DFT results

- Ti4IrAg [P4/mmm]: MACE-MPA-0 (machine-learned potential) (remark: without LO-TO splitting) highest-frequency Γ mode without LO–TO splitting 315 1/cm
- Ge1 In2 Mg1 N4 [I$\bar{4}$2m], on the lattice of MgIn2SnN4: HSE12 (remark: without LO-TO splitting) highest-frequency Γ mode without LO–TO splitting 658 1/cm
- EuGe2-type barium disilicide, at 2 GPa: DFT (PBEsol) (remark: without LO-TO splitting) highest-frequency Γ mode without LO–TO splitting 437 1/cm [experiment: BaSi2 (orthorhombic, Pnma): highest zone-centre phonon 486 cm⁻¹ (film, Raman microscopy)]
- LaRh2Si2N [I4/mmm], +3% biaxial strain in the (100) plane: r2SCAN meta-GGA (remark: without LO-TO splitting) highest-frequency Γ mode without LO–TO splitting 849 1/cm